First-principles data

| Crystal | Space group | Theory | Cell volume per atom [Å³ per atom] | experimental value |
|---|---|---|---|---|
| Cd2OS | I-42d | HSE | 20.5 | - |
| TaV4Si | Cmmm | r²SCAN | 14.0 | - |
| CoNi4Cu3 | P1 | MACE-MPA-0 (machine-learned potential) | 11.3 | - |
| SiSn | I213 | r²SCAN | 24.6 | - |
| La4Cs4SeS3Te4 | R3m | PET-OMAD-S (machine-learned potential) | 36.5 | - |
| PbHfO3 | Ima2 | r²SCAN | 15.0 | PbHfO3 (Pbam): volume 13.97 Å³/atom (diffraction) |
| In7Ag | P-6m2 | r²SCAN | 25.1 | - |
| Pb5SSe2Te2 | Immm | PET-OMat-S (machine-learned potential) | 31.6 | - |
| Hf2Pt3Ni3 | Pmmm | r²SCAN | 14.4 | - |
| Ta2Co3Cu3 | Cm | PET-OMat-S (machine-learned potential) | 12.7 | - |
| CsK3In6 | I4mm | GGA-PBEsol | 36.1 | - |
| MgCdCu2O4 | Cmmm | SOGGA | 10.1 | - |
| CaSiO3 | Cmcm | HSE | 9.3 | CaSiO3 (P-1): volume 13.23 Å³/atom (diffraction) |
| InGa3Te2Se2 | Cm | SevenNet-l3i5+D3(BJ) (machine-learned potential) | 28.9 | - |
| Po3Se | Im-3m | WC | 33.1 | - |
| VW3Cr4 | P4/mmm | r²SCAN | 13.3 | - |